Calculated properties

Ba2CaWS6 (I4/m), +3% biaxial strain in the (100) plane, other dimensions held by HSE06@PBE → calculated smallest direct gap 1.360 eV
Ti8C5 (R-3m), (11-20) in-plane biaxial strain of +1% by r²SCAN+D3(BJ)-ATM → calculated band gap 0.00 eV
Ga4P2AsSb (I-4) by PET-MAD-S 1.6+D3(BJ) (machine-learned potential) → formation energy -0.39 eV/atom
C, atomically thin sheet, uniaxial strain ε_yy = +2.4%, y in-plane and ⊥ shortest lattice vector by PET-OMAD-S (machine-learned potential) (remark: without LO-TO splitting) → highest zone-center phonon 1536 cm-1
HfZrGe2O8 (Amm2) by MACE-MPA-0 (machine-learned potential) → lowest optical phonon at the zone centre (negative if imaginary) -79.22 cm⁻¹
MnS (P63/mmc) by PBE → lattice constant a 3.553 Å, lattice constant c 5.937 Å, density 4.451 g/cm³, mean distance to the nearest neighbour 2.532 Å, shortest distance from Mn to its first shell of neighbours 2.532 Å, longest distance from Mn to its first shell of neighbours 2.532 Å [experimental value: MnS (Fm-3m): density = 3990 kg/m³, or 3.99 g/cm³ (298 K)]
1T-PtTe2, (10-10) plane strained biaxially by -1.5%, remaining dimensions unchanged by PBEsol → lowest optical phonon at the zone centre (negative if imaginary) 108.2 cm⁻¹
Hf2W2AlC3 (P-3m1), (0001) in-plane biaxial strain of -3% by r2SCAN → volume 12.7 Å³/atom
YGaN2 (P4/mmm) by PBE (remark: doubtful) → density of states within about 0.2 eV of the Fermi level 0.142 states/eV per atom
MnPbSTe (R3m) by r2SCAN (remark: not the ground state) → volume 25.5 Å³/atom
ScInAlN3 (I4mm) by PW91 → hole mass (harmonic mean over directions) 0.676 m_e
BaAl2ZrO6 (I-42m) by LDA → hole mass (harmonic mean over directions) 0.970 m_e
ZrTi6N7 (C2/m) by PET-OMAD-S (machine-learned potential) → formation energy -1.94 eV/atom
Si4C3Ge (Amm2) by PBE → formation energy 0.20 eV/atom
NaAu2Ag2P4 (P-3m1), same cell size and shape as NaAu2Cu2P4 by LDA (remark: doubtful) → density of states within about 0.2 eV of the Fermi level 0.411 states/eV per atom
CaCl2, atomically thin sheet, uniaxially strained in-plane by +3%, normal to a shortest lattice vector, remaining dimensions unchanged by PBEsol → energy relative to the unstrained cell 3.284 meV/atom, uniaxial stress, positive in tension 0.735 N/m
CuSc2PbO6 (P-6m2) by PBE → density 5.903 g/cm³, mean distance to the nearest neighbour 2.049 Å, lattice constant a 3.632 Å, lattice constant c 11.24 Å, mean distance from the Cu site to its 5 nearest neighbours 1.992 Å
B2 RuAl (Pm-3m), (001) in-plane biaxial strain of +1.2% by r2SCAN → volume 13.5 Å³/atom [experimental value: unstrained RuAl (Pm-3m): volume = 13.39 Å³/atom (diffraction)]
Al2AsSb (P-4m2), same cell size and shape as Ga2AsSb by PBE → mean distance to the nearest neighbour 2.577 Å, mean distance from the Al site to its 4 nearest neighbours 2.594 Å
CaMoO3 (Pm-3m), at 20 GPa by WC → density of states within about 0.2 eV of the Fermi level 0.311 states/eV per atom
Y3AlN4 (R-3m) by LDA → density 5.787 g/cm³, mean distance to the nearest neighbour 2.304 Å, lattice constant a 3.302 Å, lattice constant c 31.89 Å, mean distance from the Al site to its 6 nearest neighbours 2.198 Å
Pd6GeSi2 (P-6), (0001) in-plane biaxial strain of -3% by PBE → strain normal to the (0001) plane 4.849 %
Sn2C5Si (P3m1) by PET-MAD-S 1.6 (machine-learned potential) → formation energy 1.09 eV/atom
TiSiO4 (Cmmm) by PET-OMat-S (machine-learned potential) → bulk modulus 240 GPa
Pt7Rh (P4/mmm) by SCAN (remark: doubtful: it includes the strain energy of another functional's geometry) → formation energy -0.04 eV/atom
YInN2 (P3m1) by PBEsol (remark: doubtful) → electron effective mass 0.18 m_e
TiMoN2 (P-3m1), same cell size and shape as ZrMoN2 by PBE+SOC (remark: doubtful) → density of states within about 0.2 eV of the Fermi level 0.345 states/eV per atom
Sr2NbPbO6 (P4/mmm) by PBE → density of states within about 0.2 eV of the Fermi level 0.086 states/eV per atom
Hf2ZrTiO8 (Pmm2), at 4.5 GPa by SCAN (remark: doubtful) → electron effective mass 2.86 m_e
Fe2Mo (P63/mmc) by EAM (force field) → volume 13.1 Å³/atom
sphalerite (ZnS), (001) in-plane biaxial strain of -1.5% by Stillinger-Weber (force field) → energy relative to the unstrained cell 2.738 meV/atom, mean in-plane stress, positive in tension -1.597 GPa
NiIBr, atomically thin sheet, +4% in-plane biaxial strain by HSEsol → largest spin moment on one atom 1.515 μB